First-principles data

Compound, Space group, System, Method, Remark, Result, measured
ε-V4Ag2O11, #12, -, DFT-r2SCAN, -, largest spin moment on one atom 0.000 μB, -
Ti2PbEuO6, #121, -, AM05+U, -, largest spin moment on one atom 6.710 μB, -
Fe6GeO8, #9, -, DFT-r2SCAN, -, largest spin moment on one atom 3.610 μB, -
FePO4-II, -, -, DFT-HSE06, -, largest spin moment on one atom 4.285 μB, "FePO4 (Pnma): ordered moment 4.15 μB (for Fe, at 2 K, by neutron diffraction, on a powder)"
Mn2Na2K4O7, #14, -, PBE+U, -, largest spin moment on one atom 2.870 μB, -
NiN6H12O4, #12, "+3.6% uniaxial strain along [010], other dimensions held", rev-vdW-DF2, -, "largest spin moment on one atom 1.452 μB; energy relative to the unstrained cell 0.501 meV/atom; uniaxial stress, positive in tension 1.161 GPa", -
Mn2OS, #11, -1.6% biaxial strain in the (100) plane, DFT-PBEsol, -, "largest spin moment on one atom 3.918 μB; energy relative to the unstrained cell 4.144 meV/atom; mean in-plane stress, positive in tension -3.002 GPa", -
glaserite-type V2LuK3O8, -, -, PBE+U, -, largest spin moment on one atom 0.000 μB, -
Ni4Fe2Sr3P6, #71, -, DFT-PBE, -, largest spin moment on one atom 1.160 μB, -
HgCr7O12, #148, -, PBE+U, -, largest spin moment on one atom 2.980 μB, -
Ti2VHfO8, #89, -, DFT-PBE, -, largest spin moment on one atom 1.048 μB, -
MnPS4, C2/m, -, DFT-HSE06, -, largest spin moment on one atom 3.841 μB, -
TaTiPb2O6, #123, -0.8% uniaxial strain along [110], DFT (LDA), doubtful, largest spin moment on one atom 0.000 μB, -
CoBaF4, #36, "+1% biaxial strain in the (001) plane, other dimensions held", DFT (LDA), -, largest spin moment on one atom 2.652 μB, "unstrained CoBaF4 (Cmc21): ordered moment 3.4 μB (for Co, 4.7 K)"
perovskite MnRbF3, #221, +2.4% biaxial strain in the (001) plane, TPSS, -, largest spin moment on one atom 4.498 μB, -
SbFeNi2O6, R3, +2% biaxial strain in the (0001) plane, DFT-PBE, -, "largest spin moment on one atom 1.522 μB; mean in-plane stress, positive in tension 6.016 GPa", -